| Formula | Symmetry | System | Functional | Remark | Calculated band gap [eV] | experiment |
|---|---|---|---|---|---|---|
| hexagonal diamond Si | P63/mmc | +1% biaxial strain in the (11-20) plane | SCAN | - | 0.59 | unstrained Si (4-layer polytype, P63/mmc): band gap = 1.2 eV (optical transmission) |
| monoclinic CdAsS2Br | C2/m | - | r²SCAN | - | 1.22 | - |
| monoclinic Hg2Te2Se3S | Cm | - | r2SCAN+D3(BJ) | - | 0.59 | - |
| monoclinic SrTa2S5O | Cm | uniaxial strain ε = +2% along [001] | r2SCAN+rVV10 | - | 1.54 | - |
| trigonal InGa5P5Sb | P3m1 | (0001) biaxial strain, ε = -1.2% | optB88-vdW | doubtful: the gap is so narrow that the bands may be crossed or inverted | 0.02 | - |
| monoclinic Li3H3I2ClBr3 | Cm | - | HSE06 | - | 5.00 | - |
| orthorhombic lead(II) oxide | Pmn2_1 | - | r2SCAN+rVV10 | - | 2.03 | PbO (α-PbO litharge, tetragonal, P4/nmm): band gap = 1.92 eV |
| rhombohedral GaAl2B2N5 | R3m | - | HSE06 | - | 3.75 | - |
| La2Rh4ZnIn5 | Cmmm | - | HSE06 | - | 0.00 | - |
| tetragonal Li3ReO4 | I-42m | at a pressure of 5 GPa | GW (G₀W₀@r2SCAN) | - | 2.33 | - |
| hexagonal Sc2S | P6_3mc | - | r2SCAN+D3(BJ)-ATM | - | 0.00 | - |
| monoclinic InGa2SbAs2 | Cm | - | HSE06 | - | 0.58 | - |
| hexagonal titanium ditelluride | P6_3mc | (0001) biaxial strain, ε = +4.5% | HSE06+D3(BJ) | - | 0.00 | unstrained TiTe2 (P-3m1): band gap = 0 eV (metallic, no gap) |
| SrSe2 | C2/c | - | AM05 | - | 0.60 | - |
| tetragonal Mg3GeSe4 | I-42m | - | WC | - | 1.09 | - |
| orthorhombic ScMoN3 | Ama2 | - | DD-RSH-CAM | - | 1.89 | - |